DFT results

Na₂MoCl₃Br₃ (R3m, rhombohedral)
functional: PET-OMat-S (machine-learned potential)
formation energy: -1.23 eV/atom

Mg₂CdSnO₄ (Pm, monoclinic)
functional: rev-vdW-DF2
theoretical smallest direct gap: 1.002 eV

ScIn₃ (Pm3̄m, cubic), fixed LaIn₃ cell
functional: LDA+U
mean Fermi velocity: 6.011 10⁵ m/s

Hf₂Ta (P3m1, trigonal)
functional: DFT (PBEsol)
density of states within about 0.4 eV of the Fermi level: 1.280 states/eV per atom

W₂CrO₉ (P4/mmm, tetragonal), fixed W₂MoO₉ cell
functional: LAK
theoretical band gap: 0.00 eV

Zr₂Si₃C₃Sn₂ (P3m1, trigonal)
functional: rev-vdW-DF2
volume: 16.5 Å³/atom

Pt₄Au₃Ag₂Sn₃ (P3̄m1, trigonal), P = 9 GPa
functional: optB88-vdW
density of states within about 0.4 eV of the Fermi level: 0.379 states/eV per atom

Nb₂O₅ (P2/m, monoclinic), uniaxially strained by -3% along [010]
functional: DFT (r2SCAN)
hole mass (harmonic mean over directions): 1.739 m_e
uniaxial stress, positive in tension: -9.588 GPa

ordered Ta₀.₅Nb₀.₅VO₅ (Pm, monoclinic), -2.4% (100) biaxial strain
functional: DFT (PBEsol)
remark: without LO-TO splitting
highest zone-center phonon: 1023 cm-1

Sc2InAlN4 (R3m), R3m order with 30% unlike pairs
functional: PET-MAD-S 1.6 (machine-learned potential)
volume: 10.8 Å³/atom

MgInSe₂I (P2/m, monoclinic)
functional: B3LYP
theoretical band gap: 1.66 eV

MgCd2SnO4 (Amm2)
functional: LAK
electron effective mass: 0.38 m_e

β-Si3N4 (P63/m)
functional: DFT (PBEsol)
static dielectric constant: 8.2
observed: static permittivity 7.9 (ceramic, hot-pressed, at 10 GHz)

InAl3N4 (P3m1)
functional: r2SCAN+D3(BJ)-ATM
electron effective mass: 0.30 m_e

RuCo₂NiSi₈ (R3m, rhombohedral), uniaxially strained by -4.5% along [112̄0]
functional: DFT (PBEsol)
density of states within about 0.4 eV of the Fermi level: 0.312 states/eV per atom
energy relative to the unstrained cell: 11.62 meV/atom
uniaxial stress, positive in tension: -5.899 GPa

SnHfS₂Se₂, isolated sheet
functional: hybrid DFT (HSE06)
electron affinity: 6.13 eV

AuInSbCl (R3m, rhombohedral), P = 1.5 GPa
functional: DFT (PBE)
density of states within about 0.2 eV of the Fermi level: 0.498 states/eV per atom
mean Fermi velocity: 5.620 10⁵ m/s

ordered GaSb₀.₂₅As₀.₅P₀.₂₅ (P4̄2m, tetragonal), +3% (001) biaxial strain
functional: DFT (PBE)
theoretical band gap: 0.00 eV

Ag2AsO3F (C2/c), -1.5% uniaxial strain along [100]
functional: SevenNet-0 (machine-learned potential)
volume: 15.2 Å³/atom

ordered GaTe₀.₂₅Se₀.₇₅ (P3m1, trigonal), +2.25% [11̄00]/[0001] shear strain
functional: DFT (LDA)
theoretical smallest direct gap: 0.244 eV

TaMoS₂Te₂ (P3m1, trigonal)
functional: rev-vdW-DF2
density of states within about 0.2 eV of the Fermi level: 0.606 states/eV per atom

PdTe₂, isolated sheet
functional: optB88-vdW
lowest optical phonon at the zone centre (negative if imaginary): 60.81 cm⁻¹

K₂Ca₂AsBi (P4mm, tetragonal)
functional: PBE0@PBE
theoretical smallest direct gap: 2.148 eV

CuMnO2 (C2/m), +3.6% shear strain between [001] and [010]
functional: DFT (r2SCAN)
remark: not the ground state
largest spin moment on one atom: 3.311 μB
observed: CuMnO2 (C2/m): ordered moment 3.03 μB (for Mn, roughly, at 4 K, by neutron diffraction, on a powder)